cubic Gd-Ag-In compound GdAg2In (space group Fm-3m); r²SCAN; V/N 21.4 Å^3/atom; vs measured: volume = 21.12 Å³/atom (diffraction)
hexagonal vanadium cobalt boride VCoB (space group P-62m); GGA-PBE; net magnetization 0.29 μ_B/atom
cubic rubidium potassium indium chloride Rb2KInCl6 (space group Fm-3m); r2SCAN+rVV10; formation energy -1.98 eV per atom
monoclinic U2O5(OH) (space group C2/m); r2SCAN+U; highest magnetic moment on any atom 0.82 Bohr magnetons; μ_0M_s 0.00 T; energy of the lowest non-ferromagnetic order relative to the ferromagnetic state -1 meV per magnetic atom